Simulation summary

Q: What does GFN1-xTB (tight binding) give for InGaAsP (space group P-4m2) (periodic 2/2 multilayer)?
A: The volume per atom is 24.5 Å³ per atom.

Q: What does MACE-MPA-0 (machine-learned potential) give for RuPtNi2Si2Ge2 (space group P1) (periodic 2/2 multilayer)?
A: The volume per atom is 14.2 Å³ per atom.

Task: estimate the PET-OMat-S (machine-learned potential) result for BAlSbAs (space group Pm) (1 + 1 superlattice).
Answer: volume per atom 21.3 Å³ per atom

Q: What does GGA-PBE give for ordered GaSb0.5As0.5 (space group P-4m2) (periodic 3/3 multilayer)?
A: The volume per atom is 26.8 Å³ per atom.

Task: estimate the MACE-MPA-0 (machine-learned potential) result for AgCuNiIn (space group P4/mmm) (periodic 1/1 multilayer).
Answer: volume per atom 15.3 Å³ per atom

Task: estimate the GGA-PBE result for CoIrNi2Cu4 (space group Pm) (periodic 1/1 multilayer).
Answer: volume per atom 12.0 Å³ per atom

Measurements on CsNaS (P4/nmm) find a volume of 30.43 Å³/atom (diffraction).
Q: What does PBE+D3(BJ) give for CsNaS (space group P4/nmm)?
A: The volume per atom is 29.4 Å³ per atom.

Task: estimate the PET-OMat-S+D3(BJ) (machine-learned potential) result for ZrSnSe4 (space group P3m1).
Answer: volume per atom 25.3 Å³ per atom